DFT results

At the r2SCAN0 level, h-YMnO3 (space group #185) shows a formation enthalpy of -3.05 eV/atom.
Experiment gives Cr (Im-3m) an ordered moment of 0.4 μB (for Cr, neutron diffraction). At the PBE+D3 level, alpha-Cr shows a m_spin(Cr) of 0.79 Bohr magnetons.
Experimentally, NaI (Fm-3m) has a = 6.46 Å (rock-salt (B1), 298 K). At the MS2 level, NaCl-type NaI shows a unit-cell parameter a of 6.440 angstrom.
Measurements on ZnCr2O4 (Fd-3m) find a formation enthalpy of -1539 kJ/mol, or -2.279 eV/atom (third-law analysis of published high-temperature equilibria). According to SCAN, spinel ZnCr2O4 has a formation enthalpy of -2.34 eV/atom.
At the rVV10 level, scheelite HfGeO4 shows a c33 of 309 GPa, a c44 of 75.8 GPa and a c66 of 102 GPa.
In experiments on HfPdSn (F-43m), the volume is 20.83 Å³/atom (diffraction). According to DFT-HSE06, half-Heusler HfPdSn (space group #216) has a cell volume per atom of 21.0 Å³ per atom.
Experimentally, Y3Al5O12 (Ia-3d) has a = 12.01 Å (garnet, 298 K). According to MS2, YAG (Y3Al5O12) (space group #230) has a unit-cell parameter a of 11.998 angstrom.
In experiments on CdSiAs2 (I-42d), the electronic permittivity is 11.6 (in the basal plane). According to r2SCAN with independent particles and HSE06's gap, chalcopyrite CdSiAs2 (space group #122) (based on the r2SCAN crystal structure) has an electronic dielectric constant of 10.7.
In experiments on CaTaO2N (orthorhombic perovskite, Pnma), the band gap is 2.47 eV (powder, UV-vis diffuse reflectance). At the QSGW with the vertex level, CaTaO2N (space group #26) (based on the r2SCAN crystal structure) shows a calculated min. direct gap of 3.36 eV.
At the PBE0 level, scheelite CaWO4 shows a calculated electronic band gap of 6.60 eV.
Experimentally, HfSi (Pnma) has a formation enthalpy of -142 kJ/mol, or -0.737 eV/atom (298 K). At the PET-OMATPES (a learned potential that was trained on r2SCAN), at its own relaxed structure and not DFT's level, FeB-type HfSi (space group #62) shows a formation enthalpy of -0.85 eV/atom.
When CoSb2O6 (P42/mnm) is measured, the ordered moment is 3.3 μB (powder, for Co, neutron diffraction). At the MS2 level, trirutile CoSb2O6 shows a m_spin(Co) of 2.52 Bohr magnetons.
In experiments on HfMo2 (Fd-3m), a = 7.545 Å (diffraction). At the r2SCAN+D3 level, cubic Laves phase HfMo2 shows a unit-cell parameter a of 7.519 angstrom.
Experiment gives NaF (Fm-3m) a zone-centre TO phonon of 234 cm⁻¹. At the B3LYP level, villiaumite (NaF) shows a zone-center TO phonon frequency of 238 cm⁻¹.
In the lab, HfV2 (Fd-3m) shows a Poisson's ratio of 0.37 (300 K, ultrasonic), a C11 of 128 GPa (Laves C15, 200 K) and a C12 of 102 GPa (Laves C15, 200 K). According to DFT (LDA), cubic Laves phase HfV2 has a rigidity modulus μ of the isotropic aggregate of 9.40 GPa, an isotropic Young's modulus of 27.7 GPa, a ν (polycrystalline) of 0.473, a c11 of 187 GPa, a c12 of 159 GPa and a c13 of 159 GPa.
Experiment gives EuTe (phase not stated) a zone-centre LO phonon of 145 cm⁻¹ (1.8 K, resonant Raman scattering). At the vdW-DF-cx level, rock-salt EuTe (space group Fm-3m) (remark: the same as its TO mode, since it is a metal in this method) shows a LO(Γ) frequency of 123 cm⁻¹.